DFT results

6H hexagonal perovskite Ba<sub>3</sub>SrTa<sub>2</sub>O<sub>9</sub> by PBEsol => volume 16 Å³ per atom; vs measured: volume = 16.35 Å³/atom (diffraction)
ScPdPtSn (No. 216) by r²SCAN+SOC => volume 18 Å³ per atom